Crystal; Symmetry; Case; Method; Cell volume per atom [A^3/atom]; experiment
cubic Ir2Th; Fd-3m; -; DFT-PBEsol; 18.4; volume 18.60 Å³/atom (diffraction)
RuCoSi4; R-3m; at 16 GPa; LAK; 12.9; -
LaRu3Si2; P6/mmm; started as P63/mcm; SevenNet-0 (machine-learned potential); 16.9; LaRu3Si2 (P63/m): volume 16.55 Å³/atom (diffraction)
wurtzite beryllium sulfide; -; -; DFT-r2SCAN; 14.5; -